r²SCANh gives lead titanate in R3m, rhombohedral an atomic volume of 12.4 A^3/atom. In experiments on PbTiO3 (P4mm), the volume is 12.62 Å³/atom (298 K, diffraction).